{"formula": "WB2S4", "sg": "P-6m2", "xc": "HSE06+D3", "calculated energy band gap [eV]": 1.98}
{"formula": "LaCeO2", "sg": "P-6m2", "case": "compare: mixture", "xc": "DFT-PBEsol", "GGA-PBEsol atomic volume [Å^3/atom]": 18.78, "formation energy calculated with the PBEsol functional [eV per atom]": -2.753, "maximum atomic moment m_max at the PBEsol level [μB]": 0.76}
{"formula": "Ba6Ca6Mg(CO3)13", "sg": "R3", "xc": "DD-r²SCANH with spin-orbit coupling", "calculated energy band gap [eV]": 8.97}
{"formula": "CaAu(BF4)F6", "sg": "R-3", "xc": "r²SCAN+rVV10", "volumetric mass density [g/cm3]": 4.44, "energy relative to competing phases [meV per atom]": 14, "E_coh [eV per atom]": 4.07}
{"formula": "Fe7AlB6", "sg": "Amm2", "xc": "DFT (r2SCAN)", "G [GPa]": 157, "Young's modulus [GPa]": 381}
{"formula": "RbCu2Br3", "sg": "Pnma", "xc": "r²SCAN+rVV10", "cell volume per atom [Å^3/atom]": 26.9}
{"formula": "TiTcO4", "sg": "P-421m", "xc": "DFT (r2SCAN)", "volumetric mass density [g/cm3]": 5.40, "energy relative to competing phases [meV per atom]": 8, "E_coh [eV per atom]": 6.21}
{"formula": "PbVO3Cl", "sg": "Pnma", "xc": "r²SCAN+rVV10", "calculated energy band gap [eV]": 2.29, "lab value": "band gap 2.25 eV (powder, diffuse reflectance)"}
{"formula": "NaMo2O4F5", "sg": "C2", "xc": "HSE06+D3", "total magnetic moment per atom [Bohr magnetons per atom]": 0.00}
{"formula": "Cs2MgSe2", "sg": "Ibam", "xc": "r²SCAN+rVV10", "bulk elastic modulus [GPa]": 22}
{"formula": "RaSmCdPSe2", "sg": "Pnma", "xc": "r²SCAN+rVV10", "E_form [eV per atom]": -1.50}
{"formula": "Cu2SiO3", "sg": "Cmc21", "xc": "DFT (r2SCAN)", "cell volume per atom [Å^3/atom]": 13.4}
{"formula": "Cu9Te", "sg": "P4/nmm", "xc": "DFT (r2SCAN)", "E_form [eV per atom]": 0.01}
{"formula": "SrPt3O6", "sg": "C2/m", "xc": "hybrid DFT (HSE06)", "calculated energy band gap [eV]": 1.72}
{"formula": "Ta9S16", "sg": "P63mc", "xc": "r²SCAN+rVV10", "total magnetic moment per atom [Bohr magnetons per atom]": 0.00}
{"formula": "Sc5Se2S6", "sg": "P4332", "xc": "r²SCAN+rVV10", "E_form [eV per atom]": -1.99}
{"formula": "CsGa4O(OH)3F8", "sg": "P1", "case": "(-121) surface", "xc": "DFT (r2SCAN)", "remark": "may be polar", "surface formation energy [J/m²]": 0.78}
{"formula": "(301)-oriented CdBe4Te5 surface", "sg": "C2", "xc": "r²SCAN+rVV10", "surface formation energy [J/m²]": 0.49}
{"formula": "Cs2MgGeTe2Se2", "sg": "P-421m", "xc": "HSEsol", "cell volume per atom [Å^3/atom]": 34.2}
{"formula": "NaPaO3", "sg": "P4/nmm", "xc": "r²SCAN+rVV10", "volumetric mass density [g/cm3]": 8.16, "energy relative to competing phases [meV per atom]": 72, "E_coh [eV per atom]": 6.59}
{"formula": "Ag2Au4Ga3Al3O12", "sg": "C2/m", "case": "spin-restricted", "xc": "hybrid DFT (HSE06)", "E_form [eV per atom]": -1.60}
{"formula": "(0001)-oriented LiLu2CuSe4 surface", "sg": "R3m", "xc": "r²SCAN+rVV10", "surface formation energy [J/m²]": 0.51}
{"formula": "GaNb3O6", "sg": "P63/mcm", "xc": "DFT (r2SCAN)", "cell volume per atom [Å^3/atom]": 11.3}
{"formula": "Sr2PdBON", "sg": "P4/nmm", "xc": "r²SCAN+rVV10", "E_form [eV per atom]": -1.67}
{"formula": "As4O6", "sg": "Cmcm", "xc": "r²SCAN+rVV10", "total magnetic moment per atom [Bohr magnetons per atom]": 0.00}
{"formula": "Sc3Sb3N2", "sg": "P-3m1", "xc": "DFT (r2SCAN)", "cell volume per atom [Å^3/atom]": 18.6}
{"formula": "GdGe26Si26Bi", "sg": "R3m", "xc": "HSEsol", "remark": "the magnetic order is undecided", "total magnetic moment per atom [Bohr magnetons per atom]": 0.13}
{"formula": "(10-10)-oriented LiNi5Sn3 surface", "sg": "P6322", "xc": "RPBE", "energy of hydrogen adsorption with the revised Perdew–Burke–Ernzerhof (RPBE) functional [eV]": -0.39, "OH adsorption energy (RPBE) [eV]": -0.21, "ΔE_H* − ΔE_OH* from RPBE [eV]": -0.17}
{"formula": "(01-12)-oriented CoGaAl2O6 surface", "sg": "R3", "case": "spin-restricted", "xc": "DFT (r2SCAN)", "surface formation energy [J/m²]": 1.78}
{"formula": "MgZn2O3", "sg": "Cmc21", "case": "(010) surface", "xc": "DFT (r2SCAN)", "surface formation energy [J/m²]": 1.23}
{"formula": "(100)-oriented Zr4ON3 surface", "sg": "Pm-3m", "case": "slab: large", "xc": "RPBE", "energy of hydrogen adsorption with the revised Perdew–Burke–Ernzerhof (RPBE) functional [eV]": -0.28}
{"formula": "YZrGe2", "sg": "Cmcm", "xc": "r²SCAN+rVV10", "total magnetic moment per atom [Bohr magnetons per atom]": 0.00}